According to non-SCC DFTB+LJ (tight binding), monoclinic C24H16 (P2_1, monoclinic) (under an applied pressure of 8 GPa) has a calculated smallest direct gap of 1.313 eV. When C24H16 (P21) is measured, the optical gap is 2.21 eV (film, UV-vis absorption onset).

According to AM05, trigonal Pt-Tl compound Pt2Tl3 (P-3m1, trigonal) (remark: without LO-TO splitting) has a top optical phonon of 150 cm-1.

According to DFT-LDA, cubic vanadium silicide (VSi) (P2_13, cubic) has a density of states within about 0.2 eV of the Fermi level of 0.490 states/eV per atom.

According to DFT (PBEsol), K2SrNb2O7 (I4/mmm) has a calculated smallest direct gap of 1.919 eV.